Calculated properties

Crystal; Symmetry; Theory; Result; expt.
ordered InSb₀.₅As₀.₅; I-42d; HSE06+D3; "calculated least direct gap 0.54 eV; calculated band gap with spin-orbit coupling 0.35 eV; density 5.86 g/cm³; energy above competing phases 11 meV/atom"; InSb0.5As0.5 (alloy, zinc blende, F-43m): band gap 0.11 eV (film, 5 K, magneto-infrared transmission)
ordered Mg₀.₂₅Hg₀.₅Cd₀.₂₅S; I-42m; hybrid DFT (HSE06); "calculated least direct gap 1.73 eV; calculated band gap with spin-orbit coupling 1.72 eV"; -
ordered Ta₀.₅Nb₀.₅O₂; I4₁/a; hybrid DFT (HSE06); calculated least direct gap 1.43 eV; -
Al1 As1 Se1 Zn1; R3m; hybrid DFT (HSE06); "calculated least direct gap 2.42 eV; calculated band gap with spin-orbit coupling 2.31 eV"; -
B1 S2 Tl1; R-3m; hybrid DFT (HSE06); calculated least direct gap 2.63 eV; -
N2 Sc1 Ta1; P6₃/mmc; hybrid DFT (HSE06); "calculated least direct gap 0.33 eV; calculated band gap with spin-orbit coupling 0.16 eV"; -
N8 Si5 Sr2; Pmn2₁; hybrid DFT (HSE06); "calculated least direct gap 4.54 eV; density 3.91 g/cm³; energy above competing phases -46 meV/atom"; optical gap 4.68 eV (at an unstated temperature, by diffuse reflection, on a powder)
Ga4 O8 Sn1; C2/m; hybrid DFT (HSE06); "calculated least direct gap 4.03 eV; calculated band gap with spin-orbit coupling 4.00 eV"; -